GGG (gadolinium gallium garnet) by HSEsol -> average volume per atom 11.6 Å³/atom [observed: volume = 11.87 Å³/atom (diffraction)]
Ni31Si12 [P321, No. 150] by RPBE -> average volume per atom 11.3 Å³/atom [observed: volume = 11.01 Å³/atom (diffraction)]